Simulation summary

When GaAs (space group I4mm) is calculated with HSE06, the volume is 20.3 Å³ per atom. In experiments on GaAs (F-43m), the volume is 22.59 Å³/atom (diffraction).
We ran r²SCAN+D3(BJ) on ThNa2Br3Cl3 (space group #157) and found that its volume is 30.6 Å³ per atom.
When NiCuAg3 (space group Cm) (at 16 GPa) is calculated with HSE06, the volume is 13.5 Å³ per atom.
When ZnRh2Ti (space group #225) is calculated with AM05, the volume is 13.6 Å³ per atom.
We ran r2SCAN on P2SSe2 (space group #71) and found that its volume is 19.4 Å³ per atom.
When ordered Zr0.5Ti0.5Se2 (space group #10) (-1.5% isotropic strain within the (100) plane) is calculated with r²SCAN+D3(BJ), the volume is 23.2 Å³ per atom. Experiment gives unstrained Zr0.5Ti0.5Se2 (P2/m) a volume of 23.13 Å³/atom (diffraction).
We ran PET-OMat-S (machine-learned potential) on Al3Pd2Y (space group #191) and found that its volume is 17.7 Å³ per atom.
We ran HSE06 on Nb2PdC (space group R-3m) and found that its volume is 14.2 Å³ per atom.
When BaLaCu2As2 (space group P-3m1) is calculated with PET-OMat-S (machine-learned potential), the volume is 23.6 Å³ per atom.
When Ga3AuSc2 (space group #156) is calculated with PET-OMat-S (machine-learned potential), the volume is 18.7 Å³ per atom.
We ran HSE06 on antiperovskite ZnNi3C (+1.6% isotropic strain within the (001) plane) and found that its volume is 10.6 Å³ per atom.
When Ba2HfOS3 (space group Immm) is calculated with r²SCAN+D3(BJ), the volume is 23.9 Å³ per atom.
We ran SevenNet-0 (machine-learned potential) on Al3Ni4Ru2Ge3 (space group #139) and found that its volume is 12.9 Å³ per atom.
We ran r²SCAN+D3(BJ)-ATM on SrGeSeO6 (space group #149) and found that its volume is 12.5 Å³ per atom.
We ran r²SCAN+rVV10 on Na3IF2 (space group #164) and found that its volume is 17.9 Å³ per atom.
When TiS (space group #187) is calculated with GFN1-xTB (tight binding), the volume is 15.7 Å³ per atom. When TiS (R-3m) is measured, the volume is 14.86 Å³/atom (diffraction).